With r2SCAN, we obtain for orthorhombic WIrPt (#62) a volume per atom of 14.9 Å^3/atom.
Calculations on trigonal Bi2Sn2Se5 (#164) with r²SCAN+rVV10 yield a ΔH_f of -0.44 eV/atom.
Calculations on orthorhombic Ca2Rh5B4 (#69) with r2SCAN yield a rigidity modulus of 89 GPa and a Young's modulus of 227 GPa.
As measured, MgV2O4 (Fd-3m) has a density of 4.31 g/cm³ (magnesiocoulsonite, spinel, natural mineral). Calculations on cubic spinel MgV2O4 with r²SCAN+rVV10 yield a crystallographic density D_x of 4.32 g/cc, an energy relative to the most stable decomposition products of 0 meV/atom and a cohesion energy of 6.09 eV/atom.
Calculations on tetragonal NaEu2InS4 (#121) with r²SCAN+rVV10 yield a volume per atom of 22.2 Å^3/atom.
Calculations on tetragonal CeRuCu (#129) with the learned potential PET-OMATPES, at its own relaxed structure and not DFT's yield a V_0 (MLIP-relaxed structure) of 17.85 Å^3/atom, an E_f (MLIP energies, MLIP-relaxed geometries) of -0.248 eV/atom and a ΔE_MLIP vs. competing phases (all phases MLIP-relaxed) of 48 meV/atom.
Calculations on monoclinic Y2MnCrO6 (#14) with r²SCAN+U yield a volume per atom of 11.1 Å^3/atom.
With r2SCAN, we obtain for tetragonal Ca4LaAg3 (#140) a volume per atom of 29.9 Å^3/atom.
Measurements on CsFeF3 (P63/mmc) find a volume of 16.31 Å³/atom (diffraction). With r²SCAN+U, we obtain for CsFeF3 (C2/c) a volume per atom of 18.4 Å^3/atom.
With HSEsol, we obtain for CsGeCl3 (P63mc) a theoretical VBM–CBM gap of 4.68 eV.
With r2SCAN, we obtain for orthorhombic LiAuB2S5 (#20) a ΔH_f of -0.56 eV/atom.
Calculations on orthorhombic CsSiON (#29) with HSE06 yield a theoretical E_g^dir of 3.87 eV.